First-principles data

| compound | space group | measured | method | result |
|---|---|---|---|---|
| NiO₅RhSc | #9 | - | r²SCAN+U | calculated direct gap Eg^dir 0.22 eV |
| InO₆RhV | #2 | - | r²SCAN | calculated bandgap 0.00 eV |
| aluminium orthophosphate | #161 | AlPO4 (phase not stated): optical gap = 8.1 eV | r²SCAN | calculated bandgap 6.44 eV |
| ordered In₀.₅Ga₁.₅S₃ | #162 | - | PET-MAD, harmonic, on a structure that the potential relaxed and DFT didn't | frequency of the softest zone-centre optic mode with a machine-learning interatomic potential (negative when imaginary) 40 cm-1; highest Γ-point phonon frequency without LO-TO splitting (machine-learning potential) 444 cm-1; lowest phonon frequency at cell-doubling wavevectors from a machine-learning potential (negative if imaginary) 15 cm-1; MLIP minimum phonon frequency ω_min (negative if imaginary, otherwise 0) 0 cm-1; highest phonon frequency from a machine-learned interatomic potential 451 cm-1; ⟨ωph⟩ (ML potential) 214 cm-1 |
| Ba₂Fe₂MnO₁₁ScSm₂ | #4 | - | r²SCAN | mean atomic volume 13.0 Å³ per atom |
| LaSbSiZn | #4 | - | r²SCAN+rVV10 | calculated bandgap 0.00 eV |
| LiN₄PZn₃ | #215 | - | HSE | calculated bandgap 2.97 eV |
| La2O3 | Pnma | La2O3 (Ia-3): volume = 18.62 Å³/atom (diffraction) | r²SCAN | mean atomic volume 15.8 Å³ per atom |
| O₅W₃ | #62 | - | r²SCAN | ΔHf -1.88 eV per atom |
| ordered Mg₀.₈Cd₀.₂S | #119 | - | r²SCAN | shear modulus of elasticity 20 GPa; modulus of elasticity 54 GPa |
| GeIr₂O₆ | #13 | - | r²SCAN | ΔHf -0.91 eV per atom |
| Mn₄P₄Rb₂Sr | #139 | - | r²SCAN+rVV10 | mean atomic volume 21.9 Å³ per atom |